First-principles data

formula & symmetry & theory & remark & result & experiment \\
\hline
NaLiBi2Se4 & P4mm & DFT-PBEsol & - & D$_{calc}$ 6.224 g/cm3; ⟨d$_{NN}$⟩ 2.724 Å; lattice parameter along the a axis 4.131 Å; c-axis lattice parameter 11.94 Å; mean first-shell distance ⟨R⟩ for the Bi site 2.834 Å & - \\
rhombohedral lead cadmium sulfide PbCdS$_{2}$ & R-3m & DFT-PBE & - & D$_{calc}$ 6.704 g/cm3; ⟨d$_{NN}$⟩ 2.829 Å; lattice parameter along the a axis 4.067 Å; c-axis lattice parameter 19.91 Å; average distance from the S site to its 6 nearest neighbors 2.878 Å & - \\
hexagonal Pd$_{3}$Ru$_{3}$GeSi$_{2}$ & P-6 & DFT-PBEsol & - & D$_{calc}$ 9.874 g/cm3; ⟨d$_{NN}$⟩ 2.437 Å; lattice parameter along the a axis 6.329 Å; c-axis lattice parameter 3.642 Å; average distance from the Ru site to its 4 nearest neighbors 2.415 Å & - \\
guyanaite (HCrO$_{2}$) & Pmn2$_{1}$ & DFT-r2SCAN & not the ground state & D$_{calc}$ 4.505 g/cm3; ⟨d$_{NN}$⟩ 1.379 Å; lattice parameter along the a axis 2.980 Å; unit-cell parameter b 4.322 Å; c-axis lattice parameter 4.865 Å; minimum distance from Cr to any other atom 1.967 Å & a = 2.957 Å (diffraction, on the paper's own axes); HCrO2 (bracewellite, Pnma): density = 4.286 g/cm³ (X-ray density) \\
diamond (C) & - & DFT-r2SCAN & - & D$_{calc}$ 3.536 g/cm3; ⟨d$_{NN}$⟩ 1.542 Å; lattice parameter along the a axis 3.560 Å; average distance from the C site to its 4 nearest neighbors 1.542 Å & density = 3.51 g/cm³ (cubic), a = 3.567 Å (diamond, 298 K, recovered after high-pressure laser heating, powder XRD) \\
orthorhombic tantalum niobium molybdenum carbide TaNbMoC$_{3}$ & Imm2 & DFT-PBEsol & - & D$_{calc}$ 10.48 g/cm3; ⟨d$_{NN}$⟩ 2.193 Å; lattice parameter along the a axis 3.112 Å; unit-cell parameter b 4.409 Å; c-axis lattice parameter 9.376 Å; average distance from the Mo site to its 6 nearest neighbors 2.210 Å & - \\
orthorhombic AlBAs$_{2}$ & Amm2 & rev-vdW-DF2 & - & D$_{calc}$ 3.590 g/cm3; ⟨d$_{NN}$⟩ 2.062 Å; lattice parameter along the a axis 3.708 Å; c-axis lattice parameter 6.604 Å; mean first-shell distance ⟨R⟩ for the As site 2.024 Å & - \\
cubic Mg$_{4}$HfSiO$_{8}$ & F-43m & DFT-r2SCAN & - & D$_{calc}$ 4.890 g/cm3; ⟨d$_{NN}$⟩ 1.868 Å; lattice parameter along the a axis 8.371 Å; average distance from the Hf site to its 4 nearest neighbors 1.935 Å & - \\
Al2GaInSe6 & Cm & DFT-PBEsol & - & D$_{calc}$ 5.022 g/cm3; ⟨d$_{NN}$⟩ 2.447 Å; lattice parameter along the a axis 16.95 Å; unit-cell parameter b 3.838 Å; c-axis lattice parameter 7.392 Å; β angle of the conventional unit cell 101.6 degrees & - \\
rhombohedral scandium gallium aluminum sulfide ScGaAl$_{2}$S$_{6}$ & R3 & DFT-r2SCAN & - & D$_{calc}$ 3.252 g/cm3; ⟨d$_{NN}$⟩ 2.402 Å; lattice parameter along the a axis 6.184 Å; c-axis lattice parameter 16.70 Å; average distance from the S site to its 4 nearest neighbors 2.474 Å & - \\
MgAuAl & F-43m & DFT-PBE & - & D$_{calc}$ 6.791 g/cm3; ⟨d$_{NN}$⟩ 2.701 Å; lattice parameter along the a axis 6.239 Å; average distance from the Mg site to its 4 nearest neighbors 2.701 Å & - \\
Sc4InN5 & R-3m & DFT-PBE & - & D$_{calc}$ 5.117 g/cm3; ⟨d$_{NN}$⟩ 2.268 Å; lattice parameter along the a axis 3.231 Å; c-axis lattice parameter 39.28 Å; average distance from the In site to its 6 nearest neighbors 2.328 Å & - \\